DFT results

Compound & Symmetry & Method & Result & experimental value \\
\hline
CoCsF$_{4}$ & P4/mmm & r²SCAN & average volume per atom 16.4 Å^3/atom & CoCsF4 (I-4c2): volume 16.57 Å³/atom (diffraction) \\
mercury selenide & R$\bar{3}$ & HSE06 & calculated smallest valence-to-conduction band separation at the same k-point 2.10 eV & HgSe (F-43m): band gap 0.0 eV (zero-gap material) \\
Pb$_{2}$Rb$_{2}$S$_{3}$ & I2$_{1}$3 & PBEsol & net magnetization 0.00 μB per atom & - \\
V$_{2}$ScSi$_{2}$ & I4/mmm & PBE & average volume per atom 15.5 Å^3/atom & - \\
CsK2Au3Bi2 & R-3m & r2SCAN+rVV10 & elastic shear modulus 11.7 GPa; modulus of elasticity 30 GPa & - \\
FeLiN & Pnma & r2SCAN+rVV10 & ΔE$_{f}$ -0.41 eV/atom & - \\
K3VO4 & I-42m & r²SCAN & ΔE$_{f}$ -2.30 eV/atom & - \\
LaH3 & Fm-3m & r2SCAN+rVV10 & calculated density 5.50 g/cc; E$_{hull}$ (compound itself excluded from the hull) -32 meV/atom; E$_{coh}$ 3.51 eV/atom & density 5.26 g/cm³ \\
Ba6Tm2S9 & P-31c & r²SCAN & calculated density 4.90 g/cc; E$_{hull}$ (compound itself excluded from the hull) 98 meV/atom & - \\
Au$_{2}$ReSc$_{3}$ & P$\bar{3}$m1 & r²SCAN & net magnetization 0.00 μB per atom & - \\
ZnCaO$_{2}$ & R$\bar{3}$m & r²SCAN & average volume per atom 11.5 Å^3/atom & - \\
ordered TiNI$_{0.5}$Br$_{0.5}$ & Pmm2 & HSE06 & calculated smallest valence-to-conduction band separation at the same k-point 0.50 eV & - \\
Ti2SnGeO6 & R3 & r2SCAN+rVV10 & average volume per atom 14.4 Å^3/atom & - \\
zinc-blende Ge$_{0.5}$Si$_{0.5}$ & - & r²SCAN & ΔE$_{f}$ 0.01 eV/atom & - \\
CuMnTi$_{2}$ & P4/nmm & PBEsol+DMFT at 600 K with a fixed double counting, paramagnetic & DMFT spectral gap in the paramagnetic state 0.0 eV; mass enhancement m*/m from DFT+DMFT 1.2; γ per formula unit (DMFT) 10.8 mJ/(mol K²); largest unscreened (instantaneous) local moment along one axis within DMFT 1.82 μ_B; maximum persistent local magnetic moment along one axis in the paramagnetic state (DMFT) 0.2 μ_B & - \\
Li4NbS2Cl3 & P-6m2 & HSE06+D3 & calculated smallest valence-to-conduction band separation at the same k-point 1.84 eV; calculated density 3.26 g/cc; E$_{hull}$ (compound itself excluded from the hull) 24 meV/atom & - \\
MgK$_{2}$Cl$_{4}$ & I4/mmm & a fit to the RPA's screening (on r2SCAN's bands) & inverse screening radius 1.29 Å⁻¹ & - \\
Al$_{9}$O$_{3}$N$_{7}$ & R3m & r²SCAN & bulk modulus 213 GPa & - \\
SrLaVTcO6 & P21 & r²SCAN & E$_{hull}$ (compound itself excluded from the hull) 41 meV/atom & - \\
ordered CaMg$_{2}$As$_{1.5}$P$_{0.5}$ & P3m1 & r2SCAN+rVV10 & calculated density 3.18 g/cc; E$_{hull}$ (compound itself excluded from the hull) 3 meV/atom; E$_{coh}$ 3.58 eV/atom & - \\
BiPbCsBr$_{6}$ & P312 & r2SCAN+rVV10 & ΔE$_{f}$ -1.16 eV/atom & - \\
AcPoCl & Pnma & HSE06 & calculated band gap E$_{g}$ 1.77 eV & - \\
MgK$_{2}$Br$_{4}$ & Cmmm & r2SCAN+rVV10 & bulk modulus 15 GPa & - \\
ordered Ba$_{0.25}$Ca$_{0.75}$O & Pm$\bar{3}$m & r²SCAN & ΔE$_{f}$ -2.92 eV/atom & - \\
CoCrB$_{2}$ & Pmmn & PBE & elastic shear modulus 187 GPa; modulus of elasticity 464 GPa & - \\
Sb$_{6}$O$_{13}$ & C2 & HSE06 & calculated smallest valence-to-conduction band separation at the same k-point 3.08 eV & - \\
Ta$_{3}$NiS$_{6}$ & P6$_{3}$22 & r2SCANh & net magnetization 0.13 μB per atom & - \\
chromium(II) fluoride & I4/mcm & r2SCAN+U & calculated density 3.48 g/cc & CrF2 (P21/c): density 3.79 g/cm³ (298 K) \\
Cu$_{2}$BiI$_{5}$ & I4/m & HSE06 & calculated band gap E$_{g}$ 0.78 eV & - \\
Cr4Si3F24 & R-3 & r2SCAN+U & average volume per atom 11.3 Å^3/atom & - \\
(C2H6O2Se)(CH4O2Se) & P1 & r2SCAN+D4 & net magnetization 0.00 μB per atom & - \\
V2CoB2 & Immm & r²SCAN & ΔE$_{f}$ -0.64 eV/atom & - \\